First-principles data

formula & space group & case & lab value & theory & remark & result \\
\hline
TaW$_{2}$SnS$_{8}$ & - & Se replacing S (next to 3 W) in a sheet, 1 out of 32 & - & WC & - & E$_{vac}$ − E$_{F}$ 5.82 eV \\
BaAuGe & P63/mmc & neutral Au-on-Ge antisite, 24-atom cell & - & r²SCAN & - & density of electronic states g(E) within roughly 0.4 eV on either side of the Fermi level 0.595 states/eV per atom \\
CaZrIr$_{2}$ & P4/mmm, No. 123 & - & - & LDA & - & theoretical band-gap energy 0.00 eV \\
Sc3Te4 & Cmmm & Cl substituting for Te (5-fold site), 1 in 16 & - & PET-MAD-S 1.6 (machine-learned potential) & - & substitution energy E$_{sub}$ -0.16 eV \\
V12AuSi3 & Pmmm & Ta substituting for V (site 4 of 5), 1 in 24 & - & MACE-MPA-0 (machine-learned potential) & - & substitution energy E$_{sub}$ 0.21 eV \\
(11$\bar{2}$0)-oriented La$_{3}$N$_{2}$S surface & P$\bar{3}$m1, No. 164 & 5.7 Å slab & - & r²SCAN & - & γ$_{surf}$ 1.31 J m-2 \\
SrMg$_{4}$Zn & Pmma, No. 51 & neutral Mg-on-Sr antisite, supercell size: 48 atoms & - & r²SCAN & - & density of electronic states g(E) within roughly 0.4 eV on either side of the Fermi level 0.443 states/eV per atom \\
AlP3 & R-3m & - & - & r²SCAN & - & density of electronic states g(E) within roughly 0.2 eV on either side of the Fermi level 0.040 states/eV per atom \\
Zr$_{2}$Ni$_{2}$Ag & P4/mbm, No. 127 & Cu replacing Ni, 1 out of 12 & - & SevenNet-l3i5 (machine-learned potential) & - & substitution energy E$_{sub}$ 0.76 eV \\
TaCo & Cmcm, No. 63 & - & - & PBEsol & - & mean atomic volume 13.7 Å^3/atom \\
NaAgZnCdIn$_{2}$S$_{6}$ & Pm, No. 6 & - & - & PET-MAD-S 1.6 (machine-learned potential) & - & heat of formation -0.84 eV per atom \\
(110)-oriented La$_{5}$CS$_{4}$ surface & I4/m, No. 87 & 12.9 Å slab & - & r²SCAN & - & γ$_{surf}$ 0.83 J m-2 \\
YNiP & P63/mmc & Co substituting for Ni, 1 in 12 & - & HSE06 & - & density of electronic states g(E) within roughly 0.4 eV on either side of the Fermi level 0.289 states/eV per atom \\
Ag$_{7}$Al$_{3}$ & Pm, No. 6 & Cd replacing Ag (site 3 of 7), 1 out of 28 & - & r²SCAN+SOC & - & density of electronic states g(E) within roughly 0.4 eV on either side of the Fermi level 0.236 states/eV per atom \\
(11$\bar{2}$0)-oriented nickel monotelluride surface & R3m, No. 160 & 15.5 Å slab & - & optB88-vdW & doubtful: it includes the strain energy of another functional's geometry & γ$_{surf}$ 0.68 J m-2 \\
Hf$_{6}$CN & P$\bar{3}$1c, No. 163 & neutral H in an interstitial position, supercell size: 32 atoms & - & vdW-DF3-opt2 & - & density of electronic states g(E) within roughly 0.4 eV on either side of the Fermi level 0.704 states/eV per atom \\
Ca$_{5}$TaN$_{4}$F$_{2}$ & Amm2, No. 38 & neutral missing N atom (5-fold site), pure-element reservoirs, 36-atom supercell & - & HSE06 & doubtful: it includes the strain energy of another functional's geometry & energy of formation 2.95 eV \\
ordered Cd$_{0.625}$Zn$_{0.375}$Se & P3m1, No. 156 & - & - & HSEsol & - & theoretical maximum gap around the Fermi energy 1.508 eV; theoretical energy separation between the highest filled and lowest empty states 1.508 eV \\
In$_{3}$GaAl$_{2}$P$_{6}$ & Cm, No. 8 & neutral missing P atom (site 6 of 6), pure-element reservoirs, 36-atom supercell & - & LDA & doubtful: it includes the strain energy of another functional's geometry & energy of formation 3.04 eV \\
(0001)-oriented hcp elemental tin surface & P6$_{3}$/mmc, No. 194 & 10.7 Å slab & Sn (I41/amd): mean surface energy 0.685 J/m² (at the melting point) & HSE06 & doubtful: it includes the strain energy of another functional's geometry & γ$_{surf}$ 0.40 J m-2 \\
MgCd2SSe2 & P3m1 & (11-20) surface, 9.7 Å film & - & HISS+SOC & - & theoretical lowest direct band-gap energy E$_{dir}$ 1.173 eV \\
Li$_{2}$HfBr$_{6}$ & P$\bar{3}$1m, No. 162 & - & - & HSEsol & - & theoretical lowest direct band-gap energy E$_{dir}$ 4.487 eV \\
(11$\bar{2}$0)-oriented Pt$_{2}$PdSi$_{4}$ surface & R$\bar{3}$m, No. 166 & 9.6 Å slab & - & PBEsol & - & γ$_{surf}$ 1.37 J m-2 \\
RhIn$_{4}$ & P4/mmm, No. 123 & - & - & LDA & - & lowest ω$_{opt}$(Γ) (< 0 if imaginary) 51.54 cm^-1 \\
(001)-oriented SrPdIn surface & Pnma, No. 62 & 16.9 Å slab & - & vdW-DF3-opt2 & doubtful: it includes the strain energy of another functional's geometry & γ$_{surf}$ 0.95 J m-2 \\
YFe6Si6 & P6/mmm & - & - & r²SCAN & - & mean atomic volume 13.0 Å^3/atom \\
neptunium diarsenide & P4/nmm, No. 129 & neutral native Np interstitial, supercell size: 24 atoms & - & PBEsol & - & maximum atomic displacement in the host lattice 0.298 Å \\
1T-ZrTe2 & P-3m1 & - & - & LDA & - & density of electronic states g(E) within roughly 0.4 eV on either side of the Fermi level 0.339 states/eV per atom \\
α-copper(I) gallium oxide & - & - & band gap 2.55 eV (powder, optical absorption) & PBE0 & - & theoretical maximum gap around the Fermi energy 3.183 eV; theoretical energy separation between the highest filled and lowest empty states 3.183 eV \\
InAl$_{2}$NAs$_{2}$ & - & (11$\bar{2}$0)-cut slab, thickness: approx. 8 Å, indexing: ordered cell, substitution: P for outermost As & - & PBEsol & - & nearest-neighbor distance averaged over all atoms 2.151 Å; thickness between the outermost atoms 6.354 Å; separation between a replacement atom and the closest atom in the rest of the thin film 2.336 Å \\
TiAuAl$_{2}$ & P4/mmm, No. 123 & neutral missing Al atom, pure-element reservoirs, 32-atom supercell & - & optB88-vdW & doubtful: it includes the strain energy of another functional's geometry & energy of formation 1.89 eV \\
Hf2N2Se & P63/mmc & (11-20) surface, 7.2 Å film & - & HSE06 & - & γ$_{surf}$ 1.35 J m-2 \\